Computed values

hybrid DFT (HSE06) run on KRbMnF5 (No. 47) finished: largest local spin magnetic moment μ_spin = 3.767 μ_B
PBEsol+SOC run on CsMnSb (No. 129) finished: largest local spin magnetic moment μ_spin = 3.748 μ_B, maximum absolute local orbital moment = 0.046 μ_B [experimental value: ordered moment 4.31 μB (powder, for Mn, 10 K, neutron diffraction)]